First-principles data

CsRh2B2 (space group I4/mmm)
functional: r2SCAN+rVV10
cell volume per atom: 20 A^3/atom

Cs2Ba8Pt3Au7 (space group Amm2)
functional: GGA-PBE
magnetic moment per atom: 0.0 μB/atom

Th3N3H2 (space group R3m)
functional: HSE
calculated energy gap: 0.0 eV

LiTiO(PO4) (space group Pna21)
functional: r²SCAN
magnetic moment per atom: 0.0 μB/atom

Y3SnC (space group Pm-3m), (100) surface
functional: RPBE
N adsorption energy (RPBE): -2.30 eV

Ca3Be2As2S2 (space group R-3m)
functional: HSE
calculated energy gap: 1.5 eV

Pt on As on 3-plane AlP on Si(110)
functional: GGA-PBEsol
log10 DOS at mid-gap: 13.34 per eV and cm²
W_sep: 0.990 J/m^2

WGe2 (space group I4/mmm), (101)-oriented surface
functional: r2SCAN+rVV10
E_surf: 1.8 J/m^2

WS2: monolayer WS2 with 3 S removed, structure 701ef2
functional: PBEsol
energy relative to the initial configuration: 2.01 eV

Pb3Br2F4 (space group I4/mmm)
functional: r2SCAN+rVV10
cell volume per atom: 20 A^3/atom

Pd on the Rh(100) seed (0.001 ML/s deposition at 363 K)
functional: PBE barriers and bonds in kinetic Monte Carlo
decimal logarithm of the island density per square centimetre: 12.34
proportion of seed left uncovered after 1 monolayers: 17.1 %

SrGeTeO6 (space group P312)
functional: r2SCAN+rVV10
cell volume per atom: 13 A^3/atom
experimental value: volume 13.34 Å³/atom (diffraction)